Calculated properties

## SrCaPb₂Te₄ (P2/m)
r²SCAN results
cell parameter a: 8.020 Å
unit-cell edge length b: 4.630 Å
lattice parameter c: 8.051 Å

## Na₆CdGe₂ (C2/m), substitutional In impurity at the Cd site, site fraction 1/4
r²SCAN results
cell parameter a: 10.05 Å
unit-cell edge length b: 5.201 Å
lattice parameter c: 9.141 Å
average distance from the impurity site to the 2 nearest atoms: 2.579 Å
relative variation of the volume per atom: 0.142 %

## Sr3MgN (Pm-3m)
r²SCAN results
cell parameter a: 5.363 Å

## AgAlS₂ (P3m1), substitutional In impurity at the Ag site, site fraction 1/9
r²SCAN results
cell parameter a: 3.525 Å
lattice parameter c: 6.969 Å
average distance from the impurity site to the 4 nearest atoms: 2.948 Å
relative variation of the volume per atom: 2.168 %

## MnPdGa₂ (P4/mmm)
PBEsol results
cell parameter a: 2.778 Å
lattice parameter c: 6.972 Å
volumetric mass density: 9.283 g/cc
mean NN distance: 2.604 Å
minimum interatomic distance: 2.580 Å

## Sn7Ge2Si7 (P2), Ga substituting for Sn (site 4 of 5), 1 in 14
r²SCAN results
cell parameter a: 5.913 Å
unit-cell edge length b: 5.967 Å
lattice parameter c: 11.84 Å
average distance from the impurity site to the 4 nearest atoms: 2.432 Å
relative variation of the volume per atom: -1.450 %

## Ag₅Cu₂ (R-3m), substitutional Zn impurity at the Ag site (site 1 of 3), site fraction 1/20
r²SCAN results
cell parameter a: 2.829 Å
lattice parameter c: 47.34 Å
average distance from the impurity site to the 12 nearest atoms: 2.850 Å
relative variation of the volume per atom: -0.748 %

## La₃Pt₇Ag₂ (C2/m), substitutional Cd impurity at the Ag site, site fraction 1/6
r²SCAN results
cell parameter a: 9.597 Å
unit-cell edge length b: 5.540 Å
lattice parameter c: 9.501 Å
average distance from the impurity site to the 6 nearest atoms: 2.810 Å
relative variation of the volume per atom: 0.424 %

## Ir₅Co₃ (Cmmm)
r²SCAN results
cell parameter a: 7.424 Å
unit-cell edge length b: 7.573 Å
lattice parameter c: 3.744 Å

## Pd7Cu2 (P-31m), Zn substituting for Cu, 16.7% Zn
r²SCAN results
cell parameter a: 4.734 Å
lattice parameter c: 6.628 Å
average distance from the impurity site to the 12 nearest atoms: 2.708 Å
relative variation of the volume per atom: 0.281 %

## Sn₄Sb₃Te (Cmmm), substitutional I impurity at the Te site, site fraction 1/4
r²SCAN results
cell parameter a: 8.796 Å
unit-cell edge length b: 12.45 Å
lattice parameter c: 4.369 Å
average distance from the impurity site to the 6 nearest atoms: 3.298 Å
relative variation of the volume per atom: 1.299 %

## Sc₂ZnAl (P4/mmm), substitutional Y impurity at the Sc site, doped with 6.25% yttrium
r²SCAN results
cell parameter a: 3.348 Å
lattice parameter c: 6.833 Å
average distance from the impurity site to the 14 nearest atoms: 3.160 Å
relative variation of the volume per atom: 1.281 %

## In5N4P (Cm), O substituting for N (site 4 of 4), 1 in 12
r²SCAN results
cell parameter a: 6.331 Å
unit-cell edge length b: 3.655 Å
lattice parameter c: 15.25 Å
average distance from the impurity site to the 4 nearest atoms: 2.264 Å
relative variation of the volume per atom: 0.756 %

## hexagonal PuGa₃, substitutional Pb impurity at the Ga site, site fraction 1/18
PBEsol results
remark: not the ground state
cell parameter a: 6.189 Å
lattice parameter c: 4.595 Å
average distance from the impurity site to the 12 nearest atoms: 3.049 Å
relative variation of the volume per atom: 2.744 %

## Y₅Ge₃ (P6₃/mcm), substitutional Zn impurity at the Ge site, site fraction 1/12
r²SCAN results
cell parameter a: 8.494 Å
lattice parameter c: 6.481 Å
average distance from the impurity site to the 11 nearest atoms: 3.227 Å
relative variation of the volume per atom: 0.543 %

## KNiRhCl₆ (P312)
PBEsol results
cell parameter a: 6.069 Å
lattice parameter c: 7.016 Å

## Ru₂CoAl₃ (P4/nmm)
PBEsol results
cell parameter a: 4.141 Å
lattice parameter c: 8.812 Å
volumetric mass density: 7.516 g/cc
mean NN distance: 2.530 Å
minimum interatomic distance: 2.520 Å

## ferroelectric KH₂PO₄
HSE06 results
cell parameter a: 10.63 Å
unit-cell edge length b: 10.74 Å
lattice parameter c: 7.025 Å
measured: a = 10.44, b = 10.53, c = 6.9 Å (diffraction, on the paper's own axes)

## Sc₉In₃O₂ (P-3m1)
r²SCAN results
cell parameter a: 6.314 Å
lattice parameter c: 7.755 Å

## tetragonal double perovskite Ba₂HoTaO₆, substitutional F impurity at the O site (6-fold site), doped with 16.7% fluorine
PBEsol results
cell parameter a: 5.982 Å
lattice parameter c: 8.617 Å
average distance from the impurity site to the 2 nearest atoms: 2.252 Å
relative variation of the volume per atom: 4.535 %

## AgInTe₂ (I-42d), substitutional Mo impurity at the Ag site, doped with 25% molybdenum
r²SCAN results
cell parameter a: 6.510 Å
lattice parameter c: 13.00 Å

## Na₂PtSe₂ (Cmc2₁)
r²SCAN results
cell parameter a: 3.709 Å
unit-cell edge length b: 10.75 Å
lattice parameter c: 11.31 Å
volumetric mass density: 5.880 g/cc
mean NN distance: 2.674 Å
minimum interatomic distance: 2.482 Å

## Zr₂Sn₃S₇Se₃ (P1), substitutional Ti impurity at the Zr site (next to 6 S), site fraction 1/4
r²SCAN+D3(BJ) results
cell parameter a: 3.687 Å
unit-cell edge length b: 8.808 Å
lattice parameter c: 11.46 Å
average distance from the impurity site to the 6 nearest atoms: 2.463 Å
relative variation of the volume per atom: -1.374 %

## Ni3B (Cmcm), Co substituting for Ni (14-fold site), 1 in 18
r²SCAN results
cell parameter a: 2.747 Å
unit-cell edge length b: 8.086 Å
lattice parameter c: 6.603 Å
average distance from the impurity site to the 2 nearest atoms: 2.085 Å
relative variation of the volume per atom: 0.255 %

## TaMoS₃Se (Pmc2₁)
r²SCAN+D3(BJ) results
cell parameter a: 3.287 Å
unit-cell edge length b: 5.700 Å
lattice parameter c: 12.43 Å
volumetric mass density: 6.450 g/cc
mean NN distance: 2.441 Å
average interlayer distance d: 6.213 Å

## δ-WN (P-6m2)
r²SCAN results
cell parameter a: 2.854 Å
lattice parameter c: 2.888 Å
measured: a = 2.893, c = 2.826 Å (simple hexagonal, 298 K)

## La₂CuSi₂ (C2/m), substitutional Ga impurity at the Si site (3-fold site), site fraction 1/12
r²SCAN results
cell parameter a: 11.22 Å
unit-cell edge length b: 4.290 Å
lattice parameter c: 10.88 Å
average distance from the impurity site to the 3 nearest atoms: 2.487 Å
relative variation of the volume per atom: 0.765 %

## ZrFeCo₄ (F-43m), substitutional Al impurity at the Fe site, site fraction 1/4
r²SCAN results
cell parameter a: 6.753 Å
average distance from the impurity site to the 16 nearest atoms: 2.836 Å
relative variation of the volume per atom: 0.729 %

## Ca₃Pt₈In (Cm), substitutional Na impurity at the Ca site (next to 4 Ca and 12 Pt), site fraction 1/9
r²SCAN results
cell parameter a: 9.319 Å
unit-cell edge length b: 5.379 Å
lattice parameter c: 9.333 Å
average distance from the impurity site to the 16 nearest atoms: 3.190 Å
relative variation of the volume per atom: -0.429 %

## SrRu2O6 (P-31m), Mg substituting for Ru, 25% Mg
r²SCAN results
cell parameter a: 5.236 Å
lattice parameter c: 5.182 Å
average distance from the impurity site to the 6 nearest atoms: 2.041 Å
relative variation of the volume per atom: 0.085 %

## Fe₄GaAl₃ (Pmmm)
PBEsol results
cell parameter a: 2.853 Å
unit-cell edge length b: 4.020 Å
lattice parameter c: 8.045 Å

## Au₃CuIn₂ (P4mm), substitutional Pb impurity at the In site (next to 6 Au and 4 Cu), site fraction 1/8
r²SCAN results
cell parameter a: 3.650 Å
lattice parameter c: 8.412 Å
average distance from the impurity site to the 10 nearest atoms: 2.962 Å
relative variation of the volume per atom: 1.797 %